Q: What does DFT-LDA give for t-ZrO₂ (external pressure of 20 GPa)?
A: The cell volume per atom is 10 A^3/atom.
As measured, ZrO2 (P42/nmc) at ambient pressure has a volume of 11.16 Å³/atom (diffraction).

Q: What does r2SCAN+SOC give for BiTi₂Zr₂Sb (space group #107)?
A: The cell volume per atom is 21 A^3/atom.

Task: estimate the HSE12s result for WSi₃C₄ (space group #38) (biaxially strained by -3% in the (001) plane).
Answer: calculated band gap 0.0 eV

Q: What does r2SCAN meta-GGA give for Zn₃Be₃Se₅Te (space group #156)?
A: The formation energy per atom is -0.8 eV atom⁻¹.

Q: What does DFT (PBEsol) give for Mo5W4 (space group P-3m1) (remark: without LO-TO splitting)?
A: The highest Γ-point phonon frequency is 254 1/cm.

Task: estimate the DFT (PBEsol) result for RuCoPbO6 (space group P312) (at 8 GPa).
Answer: magnetization M 0.1 μB/atom

Q: What does PET-OMat-S (machine-learned potential) give for SnMgN₂ (space group #141)?
A: The cell volume per atom is 12 A^3/atom.

Q: What does DFT (PBEsol) give for SnScTe (space group #129) (biaxially strained by -1% in the (001) plane)?
A: The lowest ω_opt(Γ) (< 0 if imaginary) is 34.33 1/cm.

Task: estimate the RPA@r2SCAN result for YScO₂ (space group #166) (remark: doubtful: it includes the strain energy of another functional's geometry).
Answer: formation energy per atom -3.1 eV atom⁻¹

Task: estimate the DFT (PBEsol) result for AlInZn₂Pd₂Ti₂ (space group #115) (remark: without LO-TO splitting).
Answer: highest Γ-point phonon frequency 296 1/cm

Task: estimate the r2SCAN meta-GGA result for AlV₅ (space group #65) (external pressure of 15 GPa).
Answer: electronic density of states near the Fermi level (within about 0.2 eV) 0.871 states/eV per atom

Q: What does OFR2 give for Mg2Sc2Rh3 (space group R-3m)?
A: The electronic density of states near the Fermi level (within about 0.2 eV) is 0.438 states/eV per atom.

Task: estimate the DFT (PBEsol) result for AlLuB₂O₆ (space group #148).
Answer: zero-frequency electronic refractive index (directional average) 1.852 and signed birefringence (nε − nω) -0.085

Q: What does HSE06 hybrid DFT give for SrGaAlSe4 (space group P4/nbm) (remark: without LO-TO splitting)?
A: The highest Γ-point phonon frequency is 408 1/cm.

Task: estimate the HSE06 hybrid DFT result for La₄SeO₃ (space group #221) (remark: doubtful: it includes the strain energy of another functional's geometry).
Answer: mixing energy relative to LaSe and LaO in the Fm3̄m structure 353.8 meV/atom

Task: estimate the HSE06 hybrid DFT result for Mn₂P (space group #129) (remark: not the ground state; doubtful).
Answer: compression modulus 71 GPa